First-principles data

Compound; Symmetry; System; measured; Method; Remark; Result
ordered Na0.75Li0.25Ta0.5Nb0.5O3; Cm; -; -; PBE; -; energy of formation -2.48 eV/atom
matlockite-type BaFI(1 0 0) surface; P4/nmm; film 6.9 angstroms in thickness; -; RPBE; doubtful: it includes the strain energy of another functional's geometry; surface energy 0.20 J/m2
hafnium silicate; I41/amd; -; -; PBE; -; "elastic constant C44 107.7 GPa; Poisson's ratio (Hill average) 0.290; longitudinal speed of sound in a polycrystal 7.261 km/s; transverse speed of sound in a polycrystal 3.947 km/s; elastic Debye temperature 590.1 K"
InBiPBr; -; 2D slab, with +2% equibiaxial strain applied in the sheet plane; -; HSE06; -; "theoretical widest gap near the Fermi level 0.551 eV; theoretical gap between filled and empty levels 0.247 eV"
ordered Zr0.5Ti0.5O2; Pmmm; -; Zr0.5Ti0.5O2 (alloy, Pbcn): band gap 3.65 eV (diffuse reflectance at room temperature); r2SCAN; -; theoretical band gap 2.28 eV
Sc3In2N5; R-3m; -; -; SevenNet-0 (machine-learned potential); -; "shear modulus (Hill average) 80.45 GPa; Young's modulus (Hill average) 208.9 GPa; elastic constant C11 297.6 GPa; elastic constant C12 121.1 GPa; elastic constant C13 103.9 GPa; elastic constant C33 299.6 GPa"
In2CS; P3m1; -; -; PBEsol; doubtful; "elastic constant C44 19.95 GPa; Poisson's ratio (Hill average) 0.316; longitudinal speed of sound in a polycrystal 4.595 km/s; transverse speed of sound in a polycrystal 2.384 km/s; elastic Debye temperature 290.4 K"
NaLiTaNbO6; C2; -; -; PBE; -; hole mass (harmonic mean over directions) 2.005 m_e
ordered MgSe0.75Te0.25(0 1 0) surface; Cm; film 10.7 angstroms in thickness; -; SevenNet-l3i5+D3(BJ) (machine-learned potential); -; surface energy 0.61 J/m2
wurtzite AlP; P63mc; -; AlP (F-43m): smallest direct gap 3.62 eV; LAK; -; theoretical smallest direct gap 3.240 eV
TiSnSiO6; P1; -; -; TPSS; doubtful; hole mass (harmonic mean over directions) 3.797 m_e
CoNi2Al3; P-3m1; -; -; r2SCAN+rVV10; -; density of states within about 0.4 eV of the Fermi level 0.567 states/eV per atom
scheelite-type PWO; I41/a; -; volume 14.91 Å³/atom (1 K, diffraction); PET-MAD-S 1.6 (machine-learned potential); -; volume 15.0 Å³/atom
Zr2CN; R-3m; O substituting for N, 1 in 7; -; PBEsol; -; "lattice constant a 3.262 Å; lattice constant c 16.00 Å; mean distance from the doped site to its 6 nearest neighbours 2.359 Å; change in volume per atom 0.035 %"
HfTaC2; Cm; -; -; r2SCAN; -; energy of formation -0.99 eV/atom
ordered GaSb0.25As0.5P0.25; P-42m; -; -; r2SCAN; -; volume 23.5 Å³/atom
scandium oxysulfide; P63/mmc; point defect Hf_Sc, 1 of 12 replaced; -; PBEsol; -; "lattice constant a 3.520 Å; lattice constant c 12.44 Å; mean distance from the doped site to its 4 nearest neighbours 2.070 Å; change in volume per atom 0.485 %"
gallium arsenide(1 1 0) surface; -; film 12.1 angstroms in thickness; ionisation energy 5.5 eV (zinc blende, single crystal, (110) face, cleaved in UHV); rev-vdW-DF2; -; ionization energy 5.05 eV
W2Co3Mo3; C2; -; -; PBE; doubtful: it includes the strain energy of another functional's geometry; energy of mixing from WMo3 and WCo3 in the P2/m structure 175.8 meV/atom
ordered Zr0.6Ti0.4C(0 1 0) surface; C2/m; film 9.2 angstroms in thickness; -; PBE; -; density of states within about 0.2 eV of the Fermi level 0.175 states/eV per atom
Au3Mg2(0001) surface; P-3m1; film 11.2 angstroms in thickness; -; LDA; doubtful; density of states within about 0.2 eV of the Fermi level 0.347 states/eV per atom
AlGaO3; R3c; -; -; PBE; -; "lattice constant a 4.939 Å; lattice constant c 13.35 Å"
WRuO4(0 0 1) surface; P-421m; film 17.0 angstroms in thickness; -; PBE; doubtful: it includes the strain energy of another functional's geometry; surface energy 1.68 J/m2
SrCdGeTe4; P-42m; -; -; PET-OMat-S+D3(BJ) (machine-learned potential); -; lowest optical phonon at the zone centre (negative if imaginary) 33.49 cm⁻¹
Pb2SnHfO6; P4mm; -; -; PBE; -; volume 14.3 Å³/atom
tetragonal rutile tin dioxide(0 0 1) surface; -; film 4.8 angstroms in thickness; -; SevenNet-0+D3(BJ) (machine-learned potential); -; surface energy 2.10 J/m2
NbWSe4; C2/m; 2D slab, 2L; -; LDA; -; work function 5.72 eV
In4AlGaAs6; Cm; neutral point defect V_As (site 3 of 4), pure-element reservoirs, 36-atom supercell; -; SevenNet-l3i5 (machine-learned potential); -; defect formation energy 1.95 eV
chalcopyrite zinc germanium arsenide; I-42d; point defect Ag_Zn, +3% equibiaxial strain parallel to (001), Ag doping level 12.5%; -; PBEsol; -; theoretical gap between filled and empty levels 0.000 eV
ScYAlN3; P3m1; -; -; mBJ; -; "theoretical widest gap near the Fermi level 1.210 eV; theoretical gap between filled and empty levels 1.210 eV"
SnZnSe2; R3m; 2D slab, thickness 1 layer; -; r2SCAN+D3(BJ); -; cleavage energy 0.32 J/m2
Ta2WCN2(0 1 0) surface; Amm2; film 5.8 angstroms in thickness; -; PBEsol; -; work function 4.49 eV